LDA predicts that MgSe2 (R-3m) (+2.4% biaxial strain parallel to (0001)) has a density of states within about 0.2 eV of the Fermi level of 0.129 states/eV per atom, an energy relative to the unstrained cell of 7.651 meV/atom and a mean in-plane stress, positive in tension of 2.005 GPa.

AM05 predicts that CoMoCu (P4/nmm) has a density of states within about 0.2 eV of the Fermi level of 0.775 states/eV per atom.

r²SCAN gives MgZnSSe (P4/mmm) a density of states within about 0.2 eV of the Fermi level of 0.091 states/eV per atom.

LDA gives Fe3GaAl2 (P4/mmm) (-2.4% biaxial strain parallel to (001)) a density of states within about 0.2 eV of the Fermi level of 1.392 states/eV per atom and a largest spin moment on one atom of 0.000 μB.

WC+SOC gives V2Ru (I4/mmm) a density of states within about 0.2 eV of the Fermi level of 0.748 states/eV per atom and a mean Fermi velocity of 4.129 10⁵ m/s.

EV93 gives TaGe2 (P6222) (+0.75% shear strain between [0001] and [1-100]) a density of states within about 0.2 eV of the Fermi level of 0.368 states/eV per atom.

HLE17 predicts that VCoSi (P-62m) has a density of states within about 0.2 eV of the Fermi level of 0.514 states/eV per atom, a spin polarisation near the Fermi level of 20.91 % and a largest spin moment on one atom of 1.893 μB.

Measurements on unstrained Co (P63/mmc) find an ordered moment of 1.71 μB (powder, for Co). r²SCAN gives hcp Co (strained +3% in shear between [1-100] and [0001]) a density of states within about 0.2 eV of the Fermi level of 0.782 states/eV per atom, a mean Fermi velocity of 3.588 10⁵ m/s, a spin polarisation near the Fermi level of -68.25 %, a largest spin moment on one atom of 1.825 μB, an energy relative to the unstrained cell of 2.482 meV/atom and a shear stress of 2.600 GPa.

BEEF-vdW gives TiPt2Se3Te3 (P3m1) a density of states within about 0.2 eV of the Fermi level of 0.291 states/eV per atom.

PBEsol gives ε-Ni3N (-1.2% biaxial strain parallel to (10-10)) a density of states within about 0.2 eV of the Fermi level of 0.579 states/eV per atom, an energy relative to the unstrained cell of 2.631 meV/atom and a mean in-plane stress, positive in tension of -3.834 GPa.

LDA predicts that Mg2AuRh (Fm-3m) has a density of states within about 0.2 eV of the Fermi level of 0.473 states/eV per atom and a mean Fermi velocity of 6.145 10⁵ m/s.

r²SCAN+D3(BJ)-ATM+SOC gives Au3Cu (Cmmm) a density of states within about 0.2 eV of the Fermi level of 0.288 states/eV per atom and a mean Fermi velocity of 10.82 10⁵ m/s.

PBEsol predicts that Ti3ReNi2 (P4/mmm) has a density of states within about 0.2 eV of the Fermi level of 1.052 states/eV per atom.

BLYP gives PbVO2H (P4/mmm) (remark: not the ground state) a density of states within about 0.2 eV of the Fermi level of 0.535 states/eV per atom, a spin polarisation near the Fermi level of 82.98 % and a largest spin moment on one atom of 1.738 μB.

TASK gives Mo (Im-3m) (+0.8% biaxial strain parallel to (110)) a density of states within about 0.2 eV of the Fermi level of 0.553 states/eV per atom and a mean Fermi velocity of 8.632 10⁵ m/s.

PBEsol+SOC gives Mg3Al (Fm-3m) a density of states within about 0.2 eV of the Fermi level of 0.391 states/eV per atom.

PBEsol+SOC predicts that SnPbGe3Si3 (Pm) ((001)-plane biaxial strain: +2%, cell clamped out of plane) has a density of states within about 0.2 eV of the Fermi level of 0.073 states/eV per atom.

HSE06 gives hexagonal WN (P-6m2) (strained +5.4% in shear between [1-100] and [11-20]) a density of states within about 0.2 eV of the Fermi level of 0.439 states/eV per atom, a mean Fermi velocity of 8.193 10⁵ m/s, an energy relative to the unstrained cell of 24.44 meV/atom and a shear stress of 14.42 GPa.

HSE12 gives Sc2PN (P4/mmm) (at 1.5 GPa) a density of states within about 0.2 eV of the Fermi level of 0.029 states/eV per atom.

TPSS gives B2 FeSi (remark: doubtful: the average over energy may be far from the value at the Fermi level itself, and can even change the other way) a density of states within about 0.2 eV of the Fermi level of 0.305 states/eV per atom.

LDA predicts that RuCoGa2 (P4/mmm) has a density of states within about 0.2 eV of the Fermi level of 0.575 states/eV per atom and a mean Fermi velocity of 3.925 10⁵ m/s.

MS1 gives TiGaN2 (R3m) a density of states within about 0.2 eV of the Fermi level of 0.281 states/eV per atom.

PBEsol predicts that Ir2AuZn3 (P4/mmm) has a density of states within about 0.2 eV of the Fermi level of 0.285 states/eV per atom, a shear modulus (Hill average) of 65.90 GPa, a Young's modulus (Hill average) of 178.0 GPa, an elastic constant C11 of 237.0 GPa, an elastic constant C12 of 188.5 GPa and an elastic constant C13 of 164.2 GPa.

HISS predicts that tetragonal YC2 (+2% uniaxial deformation along [110], cell otherwise fixed) has a density of states within about 0.2 eV of the Fermi level of 0.218 states/eV per atom, a mean Fermi velocity of 10.69 10⁵ m/s, an energy relative to the unstrained cell of 3.569 meV/atom and a uniaxial stress, positive in tension of 4.012 GPa.